Computed values

Crystal  Space group  System  Functional  Remark  Result  experiment
Rb4CoAuC4  P-3m1, no. 164  -  GGA-PBEsol  -  net magnetic moment 0.03 μB/atom  -
NaMgGaO3  C2/c, no. 15  -  r2SCAN+D3(BJ)-ATM  -  mean electron effective mass 0.35 m_e  -
WMo3S4Se4  P3m1  +1% biaxial strain in the (0001) plane  r2SCAN+D3(BJ)  -  mean electron effective mass 0.57 m_e  -
K2MgHfO4  C2/m, no. 12  under uniaxial strain of -1% in the [001] direction  PET-OMat-S (machine-learned potential)  -  volume 13.8 Å³/atom  -
Cd2PI  R3m, no. 160  -1% biaxial strain parallel to (0001)  DFT-LDA  -  volume 29.6 Å³/atom  -
PtSTe  P-6m2, no. 187  -  r²SCAN  -  density of states within about 0.2 eV of the Fermi level 0.532 states/eV per atom  -
SrP2Cr2O8  P1, no. 1  -  r²SCAN  -  net magnetic moment 0.61 μB/atom  -
TeMoO6  P4/mmm, no. 123  7.5 GPa  GGA-PBEsol  doubtful  density of states within about 0.2 eV of the Fermi level 0.069 states/eV per atom  -
anatase (TiO2)  -  6 GPa  Buckingham (force field)  -  volume 11.0 Å³/atom  TiO2 (I41/amd) at ambient pressure: volume 12.01 Å³/atom (diffraction)
In2TeSe  Cm, no. 8  under uniaxial strain of -0.8% in the [100] direction  HSE06@PBE  -  theoretical band gap 0.76 eV  -
HfZr2NbO8  Pmm2, no. 25  +2% biaxial strain parallel to (001)  GGA-PBEsol  doubtful  density of states within about 0.4 eV of the Fermi level 0.249 states/eV per atom  -
SnSi5Ge6  C2, no. 5  -2% biaxial strain parallel to (010)  GGA-PBEsol  doubtful: the gap is so narrow that the bands may be inverted  mean electron effective mass 0.25 m_e  -
Li18Ga5Si3  P3m1, no. 156  -  PET-OMat-S (machine-learned potential)  -  shear modulus (Hill average) 19.71 GPa; Young's modulus (Hill average) 48.72 GPa; elastic constant C11 60.79 GPa; elastic constant C12 25.26 GPa; elastic constant C13 6.04 GPa; elastic constant C33 80.67 GPa  -
WS2  -  sheet, uniaxial strain of +1% in the sheet plane, transverse to the shortest primitive vector  GGA-PBEsol  -  mean distance to the nearest neighbour 2.399 Å; height between the outermost atoms 3.126 Å; shortest distance from W to its first shell of neighbours 2.399 Å; longest distance from W to its first shell of neighbours 2.407 Å; transverse strain in the plane -0.197 %  -
TaWTiN3  P-62m, no. 189  -  MACE-MPA-0 (machine-learned potential)  -  bulk modulus 282 GPa  -
cubic perovskite CsCdF3  -  +1% biaxial strain parallel to (111)  r²SCAN  doubtful  hole mass (harmonic mean over directions) 1.098 m_e  -
Pd3Ga7  Im-3m, no. 229  -  vdW-DF-C09  doubtful: it includes the strain energy of another functional's geometry  formation energy -0.43 eV/atom  -
Ag2I3  R-3c, no. 167  -  rSCAN  -  density of states within about 0.2 eV of the Fermi level 1.081 states/eV per atom  -
CoNiGeSi  P4mm, no. 99  +1.5% biaxial strain parallel to (100)  DFT-LDA  -  volume 11.6 Å³/atom  -
In2AlN3  P-3m1  +1.2% uniaxial strain along [11-20]  GGA-PBEsol  -  volume 11.2 Å³/atom  -
Bi2Te3  -  sheet  GGA-PBEsol  -  electron affinity 4.47 eV  -
IrPdSi2  Pmn21  -  WC  -  density of states within about 0.2 eV of the Fermi level 0.182 states/eV per atom  -
Hf2Ag  I4/mmm, no. 139  +1.5% biaxial strain parallel to (001)  AM05  -  density of states within about 0.2 eV of the Fermi level 0.409 states/eV per atom; mean Fermi velocity 4.516 10⁵ m/s; energy relative to the unstrained cell 3.952 meV/atom; mean in-plane stress, positive in tension 2.043 GPa  -
Cs2LiYCl6  P4/mmm, no. 123  33% unlike-species pairs, P4/mmm ordering  GGA-PBEsol  -  theoretical band gap 2.41 eV  Cs2LiYCl6 (Fm-3m): band gap 7.5 eV (estimate from optical spectroscopy)